First-principles data

| Crystal | Space group | System | Theory | Remark | Result | experimental value |
|---|---|---|---|---|---|---|
| rhombohedral Ag$_4$Sb$_2$Sr | R$\bar{3}$m | +3% uniaxial strain along [11-20] | GGA-PBEsol | - | cell volume per atom 22.6 A^3/atom | unstrained Ag4Sb2Sr (R-3m): volume = 23.19 Å³/atom (295 K, diffraction) |
| Pd3Au | Pmm2 | - | EAM (force field) | - | relative energy vs. the Pm$\bar{3}$m polymorph 7.10 meV atom⁻¹ | - |
| tetragonal Ag$_4$PdPtY$_6$ | I4/mmm | - | MACE-MPA-0 (machine-learned potential) | - | Hill-averaged shear modulus G$_H$ 30.12 GPa; modulus of elasticity (Hill average) 79.03 GPa; highest Gamma-point phonon wavenumber of the calculated cell 139.3 cm^-1; E$_{mix}$ (ref. Y$_3$PdAg$_2$ and Y$_3$PtAg$_2$, both P4/mmm) -2.247 meV atom⁻¹; Hill-averaged Poisson ratio 0.312; speed of sound (longitudinal, polycrystalline) 3.836 km/s | - |
| rhombohedral ordered GaP$_{0.6}$Sb$_{0.4}$ | R3m | - | r2SCAN meta-GGA | without LO-TO splitting | top zone-centre optical mode 364 cm^-1 | - |